First-principles data

According to GFN1-xTB (tight binding), ordered Si0.5Ge0.5 (Cc) (-1% biaxial strain parallel to (010)) has an average volume per atom of 22.8 Å³ per atom.
As measured, HfO2 (P21/c) has a volume of 11.53 Å³/atom (diffraction). At the r2SCAN level, hafnium dioxide (P3_121) shows an average volume per atom of 24.3 Å³ per atom.
At the PET-OMat-S (machine-learned potential) level, PbSrSn2O6 (P-6m2) (at 6 GPa) shows an average volume per atom of 14.6 Å³ per atom.
At the PBE+U level, CaNb2V2O11 (R-3m) shows an average volume per atom of 15.0 Å³ per atom.
According to PBEsol, NiPtS2 (P-3m1) has an average volume per atom of 14.5 Å³ per atom.
At the PBE level, Fe9Si4C2 (I-42m) shows an average volume per atom of 10.1 Å³ per atom.
Experimentally, CdO (Fm-3m) has a volume of 12.94 Å³/atom (diffraction). According to PET-OMat-S (machine-learned potential), CdO (F-43m) has an average volume per atom of 17.1 Å³ per atom.
According to GFN1-xTB (tight binding), ordered MoS0.5Se1.5 (P-6m2) (remark: doubtful: it relaxed to a cell whose proportions differ from the given one's by over 8%) has an average volume per atom of 19.6 Å³ per atom.
At the PBE level, HgBi2 (P6/mmm) shows an average volume per atom of 30.9 Å³ per atom.
At the PBE level, CeTi2Si2Sb (P4mm) shows an average volume per atom of 20.6 Å³ per atom.
At the MACE-MPA-0 (machine-learned potential) level, CoNiRh4S8 (F-43m) shows an average volume per atom of 16.3 Å³ per atom.
At the PBEsol level, Pb3S2Se (P-3m1) shows an average volume per atom of 26.5 Å³ per atom.